Calculated properties

| Crystal | Space group | Case | experiment | Functional | Volume per atom [Å^3/atom] |
|---|---|---|---|---|---|
| ordered Ba0.5Sr0.5TiO3 | P4/mmm | (100) plane strained biaxially by -0.75% | - | rigid-ion Morse (force field) | 12 |
| CaAgO2 | Cmme | - | - | MACE-MPA-0 (machine-learned potential) | 14 |
| NiFe | C2/m | - | NiFe (P4/mmm): volume 11.49 Å³/atom (diffraction) | EAM (force field) | 11 |
| WAg | Cmmm | - | - | TPSS | 16 |
| orthorhombic neodymium borate | - | at 3 GPa | NdBO3 (Pnma) at ambient pressure: volume 11.73 Å³/atom (diffraction) | GGA-PBEsol | 11 |
| ordered Ga1.5Al0.5BN3 | Cm | - | - | GGA-PBEsol | 13 |
| AlB2-type titanium diboride | P6/mmm | - | volume 8.59 Å³/atom (diffraction) | SevenNet-l3i5 (machine-learned potential) | 9 |
| LuGa3 | Pm-3m | - | volume 18.11 Å³/atom (diffraction) | r²SCAN | 18 |
| VNbCB | R3m | uniaxial strain ε = +3% along [0001] | - | GGA-PBE | 11 |
| Li2H6SeSO10 | P1 | - | - | GGA-PBEsol | 10 |
| AuS | F-43m | - | - | SCAN | 21 |
| 1T-platinum disulphide | - | - | volume 18.26 Å³/atom (diffraction) | r2SCAN+D3(BJ) | 18 |
| CoPt2Ni2Si4 | P3m1 | +1% uniaxial strain along [0001] | - | GGA-PBE | 14 |
| elemental bismuth-IV | - | - | Bi (R-3m): volume 35.38 Å³/atom (diffraction) | PET-OMat-S (machine-learned potential) | 32 |
| cubic strontium nickel molybdate | - | at 4.5 GPa | Sr2NiMoO6 (I4/m) at ambient pressure: volume 12.16 Å³/atom (diffraction) | GGA-PBE | 12 |
| AgIn2Sn2 | I4mm | - | - | GGA-PBEsol | 24 |
| MgEuNi | P213 | - | - | PBE+U | 25 |
| NaInS2 | R-3m | - | volume 20.76 Å³/atom (diffraction) | PET-OMat-S (machine-learned potential) | 22 |
| cubic SrF2 | Fm-3m | +1% biaxial strain in the (110) plane | unstrained SrF2 (Fm-3m): volume 16.26 Å³/atom (diffraction) | DFT-LDA | 15 |
| Ga2AlPAs2 | P3m1 | - | - | GGA-PBEsol | 22 |
| ordered In1.5Al0.5PN | Imm2 | - | - | PET-MAD-S 1.6 (machine-learned potential) | 19 |
| PtZn | P63/mmc | - | PtZn (P4/mmm): volume 14.40 Å³/atom (diffraction) | revTPSS | 16 |
| InGaTe2 | I222 | - | - | DFT-LDA | 28 |
| B4N3Sb | P-6m2 | - | - | RPBE+D3 | 13 |
| Ga4As3N | P-43m | - | - | SevenNet-l3i5 (machine-learned potential) | 20 |
| cinnabar-type mercury(II) telluride | - | at 2 GPa | HgTe (F-43m) at ambient pressure: volume 33.50 Å³/atom (diffraction) | WC | 28 |
| ordered Sn0.375Ge0.625 | P3m1 | uniaxial strain ε = +0.75% along [11-20] | - | GGA-PBEsol | 27 |
| Ba2PbSnO6 | Fm-3m | - | - | r²SCAN | 15 |
| Nb3TiO8 | Cmmm | uniaxial strain ε = -4.5% along [010] | - | MACE-MPA-0 (machine-learned potential) | 12 |
| hexagonal mercury monoxide | - | - | HgO (Imm2): volume 16.13 Å³/atom (diffraction) | DFT-LDA | 14 |
| antiperovskite Ca3PbO | - | at 3 GPa | Ca3PbO (Pm-3m) at ambient pressure: volume 22.77 Å³/atom (diffraction) | GGA-PBE | 22 |
| ordered VTa0.5Nb0.5O4 | C2/m | uniaxial strain ε = -3% along [100] | - | GGA-PBE | 11 |